First-principles data

Measurements on Ca3Al2O6 (Pa-3) find a Young's modulus of 145 GPa. When Ca3Al2O6 (P1) is calculated with DFT (r2SCAN), the shear modulus of elasticity is 37 GPa and the E is 93 GPa.
We ran DFT (r2SCAN) on CoGdGe2 (#63) and found that its largest site-resolved magnetic moment is 7.07 μ_B, its μ_0M_s is 0.00 T, its magnitude of the spin polarisation of the Fermi-level density of states is 0.00 % and its magnetic energy difference ΔE = E_other − E_FM (lowest-energy other order) is -9 meV per magnetic atom.
We ran DFT (r2SCAN) on a neutral O vacancy (V_{O}) in O6SbScSr2 (#14) and found that its ΔM_tot per vacancy is 0.00 μ_B.
We ran DFT (r2SCAN) on Al2GaInO6 (#15) and found that its cell volume per atom is 11.6 Å³/atom.
When fresnoite (Ba2O8Si2Ti) is calculated with hybrid DFT (HSE06), the calculated direct band gap is 5.93 eV and the calculated E_g^SOC is 5.85 eV.
When Ba5Nb5O17 (Immm) is calculated with DFT (r2SCAN), the net magnetic moment μ is 0.00 μ_B/atom.
Measurements on Zr2CuSb3 (P-4m2) find a volume of 22.51 Å³/atom (diffraction). We ran DFT (r2SCAN) on Zr2CuSb3 (P-4m2) and found that its cell volume per atom is 22.2 Å³/atom.
Measurements on InNaS2 (R-3m) find a band gap of 2.3 eV. When InNaS2 (#166) is calculated with QSGW with the vertex, the QP energy gap at the vertex-corrected QSGW level is 3.46 eV and the minimum direct band gap from QSGW with vertex corrections is 3.72 eV.
We ran the study of a defect in HSE06 (with r²SCAN's lattice and size correction) on F on O's site in SrAl2O4 (P63) and found that its HSE06 defect acceptor level above the VBM is 4.92 eV, its depth of the deepest CTL from the closest band edge (HSE06 hybrid functional) is 0.92 eV and its HSE06 dopant donor ionization energy E_C − E_D is 0.92 eV.
When the (20-21) facet of AlFe3Zr2 (#194) is calculated with r²SCAN+rVV10, the surface energy γ is 2.53 J m-2.
In experiments on BaO4S (Pnma), the formation enthalpy is -1473.2 kJ/mol, or -2.5448 eV/atom (298 K). We ran hybrid DFT (HSE06) on barite (BaO4S) and found that its E_f is -2.35 eV per atom.
We ran r²SCAN+rVV10 on Ga3AlP4 (P-43m) and found that its cell volume per atom is 20.2 Å³/atom.
We ran DFT (r2SCAN) on B6Nb3Ta2 (#65) and found that its mass per unit volume is 9.92 g cm⁻³, its formation energy with respect to competing phases is 1 meV atom⁻¹, its atomization energy per atom is 7.43 eV per atom and its electronic DOS g(E_F) is 0.24 per eV per atom.
When As24Cd15NiP8Sn16 (#1) is calculated with r²SCAN+rVV10, the mass per unit volume is 5.48 g cm⁻³, the formation energy with respect to competing phases is 26 meV atom⁻¹, the atomization energy per atom is 3.01 eV per atom and the electronic DOS g(E_F) is 0.00 per eV per atom.
We ran HSEsol on In8Te16VY7 (#166) and found that its calculated band gap is 0.00 eV.
When C4RuSc3 (#71) is calculated with DFT (r2SCAN), the elongation of the Wulff polyhedron is 1.07, the degree of flatness of the equilibrium particle shape is 1.2, the ⟨γ⟩_Wulff is 1.778 J m-2, the 5 nm particle formation energy is -0.416 eV per atom and the ECS sphericity is 0.89.